Computed values

| Compound | Symmetry | Case | experiment | Theory | E_vac − E_CBM [eV] |
|---|---|---|---|---|---|
| AgGaTeSe | Cc | (110) surface plane, top layer Te, then Ga, from the bulk band edges | - | r2SCAN+rVV10 | 4.5 |
| Ba2ZnSi2O7 | C2/c | (010) surface plane, top layer 2 Ba, then 2 O, from the bulk band edges | - | hybrid DFT (HSE06) | -1.2 |
| Mg2ZnTe3 | Cc | (101) surface plane, top layer Mg2ZnTe3, then Mg2ZnTe3, from the bulk band edges | - | hybrid DFT (HSE06) | 3.2 |
| CuInGeSe4 | I-4 | (001) surface plane, top layer Ge, then 2 Se, from the bulk band edges | - | r2SCAN+rVV10 | 4.3 |
| alpha-P3N5 | C2/c | (110) surface, ending in half a plane of P2N4 over P, from the bulk band edges | - | DFT (r2SCAN) | 2.2 |
| Cu2NiMn3O8 | R-3m | (01-12) surface, ending in 2 O over NiMn, from the bulk band edges | - | DFT (r2SCAN) | 5.0 |
| InAl3N4 | Cm | (010) surface, ending in InAl3N4 over InAl3N4, from the bulk band edges | - | hybrid DFT (HSE06) | 2.5 |
| Bi2OS2 | Cmc2_1 | (100) surface plane, top layer Bi2OS2, then Bi2OS2, from the bulk band edges | - | hybrid DFT (HSE06) | 3.2 |
| 2H-WS2 | - | (0001) surface plane, top layer S, then W, from the bulk band edges | WS2 (R3m): electron affinity 3.62 eV (film, 1 layer, inverse photoemission with UPS) | hybrid DFT (HSE06) | 3.8 |
| Ni(BF4)F | C2/c | (110) surface, ending in F over B, F and F, from the bulk band edges | - | hybrid DFT (HSE06) | 4.6 |
| Zn2AlO2N | Cmc21 | (010) surface, ending in AlN over Zn2O2, from the bulk band edges | - | DFT (r2SCAN) | 4.0 |
| Cs3Co(NO2)6 | Fm-3 | (110) surface plane, top layer O (out of N2O), then 2 O, 2 N (out of N2O) and O, from the bulk band edges | - | r2SCAN+U | 3.8 |
| Mg4MnTe4Se | I-4 | (110) surface, ending in half a plane of Te over Mg, from the bulk band edges | - | r2SCAN+rVV10 | 3.5 |
| ZrPtSn | F-43m | (111) surface, ending in Zr over Pt, from the bulk band edges | - | DFT (r2SCAN) | 2.4 |
| Ag2ZrF6 | P42/mnm | (110) surface, ending in F over 2 F, from the bulk band edges | - | DFT (r2SCAN) | 4.3 |
| Ba(NO3)Cl | Pnma | (001) surface plane, top layer O, then N, from the bulk band edges | - | DFT (r2SCAN) | 3.3 |